At the HSE06+D3(BJ) level, trigonal ordered SnS₁.₂Se₀.₈ (space group P3m1) shows a calculated widest gap in the density of states around EF of 1.362 eV and a calculated gap between the highest occupied and lowest unoccupied levels of 1.362 eV. Measurements on SnS1.2Se0.8 (alloy, P-3m1) find an optical gap of 1.71 eV (300 K, piezoreflectance).
According to r2SCAN, orthorhombic ordered GaSe₀.₇₅S₀.₂₅ (space group Pmn2₁) has a calculated widest gap in the density of states around EF of 1.526 eV and a calculated gap between the highest occupied and lowest unoccupied levels of 1.526 eV.
At the HSE06 level, RbNaPtF6 (space group P312) shows a calculated widest gap in the density of states around EF of 5.008 eV and a calculated gap between the highest occupied and lowest unoccupied levels of 5.008 eV.
At the RS-DDH level, orthorhombic Rb₂PdN₂O₄Cl₂ (space group Cmce) shows a calculated widest gap in the density of states around EF of 4.359 eV and a calculated gap between the highest occupied and lowest unoccupied levels of 4.359 eV.
According to r2SCAN, Ga replacing Si in monoclinic CdSnSiO₅ (space group C2/c) (1 in 4) has a calculated widest gap in the density of states around EF of 2.611 eV and a calculated gap between the highest occupied and lowest unoccupied levels of 0.166 eV.
At the r2SCAN level, hexagonal Ba₇F₁₂Cl₂ (space group P6̄) shows a calculated widest gap in the density of states around EF of 6.705 eV and a calculated gap between the highest occupied and lowest unoccupied levels of 6.705 eV.
According to HISS+SOC, tetragonal perovskite barium titanate has a calculated widest gap in the density of states around EF of 4.113 eV and a calculated gap between the highest occupied and lowest unoccupied levels of 4.113 eV. Measurements on it find a band gap of 3.2 eV.
At the HISS level, rock-salt ZnO (space group Fm-3m) shows a calculated widest gap in the density of states around EF of 3.887 eV and a calculated gap between the highest occupied and lowest unoccupied levels of 3.887 eV. Experiment gives ZnO (phase not stated) a band gap of 3.44 eV (1.6 K).
According to LDA, In substituting for Fe in rhombohedral BiFeO3 (space group R3c) (1 in 8) has a calculated widest gap in the density of states around EF of 0.668 eV and a calculated gap between the highest occupied and lowest unoccupied levels of 0.668 eV.
According to OFR2, As replacing Te (site 3 of 4) in monoclinic ordered Mg₀.₂₅Cd₀.₇₅Te (space group Cm) (1 in 24) has a calculated widest gap in the density of states around EF of 1.176 eV and a calculated gap between the highest occupied and lowest unoccupied levels of 0.000 eV.
According to DD-PBE0, B-vanadium pentoxide has a calculated widest gap in the density of states around EF of 2.233 eV and a calculated gap between the highest occupied and lowest unoccupied levels of 2.233 eV. As measured, V2O5 (Pmmn) has a band gap of 2.06 eV (powder, diffuse reflectance).
At the PBE0 level, a neutral Ga vacancy in BaSrGa4O8 (space group P-31m) (42-atom cell) shows a calculated widest gap in the density of states around EF of 2.591 eV, a calculated gap between the highest occupied and lowest unoccupied levels of 1.081 eV, a net spin magnetic moment per cell of 3 Bohr magnetons and a largest local magnetic moment (spin contribution) of 0.741 Bohr magnetons.
At the HSE06 level, monoclinic CdZn₃S₂Se₂ (space group Cm) shows a calculated widest gap in the density of states around EF of 2.351 eV and a calculated gap between the highest occupied and lowest unoccupied levels of 2.351 eV.
At the M05-2X level, a neutral Ga-on-Sb antisite in RbGaSbH (space group P3m1) (36-atom cell) shows a calculated widest gap in the density of states around EF of 3.168 eV and a calculated gap between the highest occupied and lowest unoccupied levels of 3.168 eV.
According to evGW@r²SCAN, Bi replacing Te (site 2 of 2) in monoclinic Mg₂Cd₂STe₃ (space group C2) (1 in 12) has a calculated widest gap in the density of states around EF of 1.055 eV and a calculated gap between the highest occupied and lowest unoccupied levels of 1.055 eV.
According to MGGAC, a neutral Te vacancy (site 5 of 8) in Cd3Hg5Te8 (space group Cm) (32-atom cell) has a calculated widest gap in the density of states around EF of 1.120 eV and a calculated gap between the highest occupied and lowest unoccupied levels of 1.120 eV.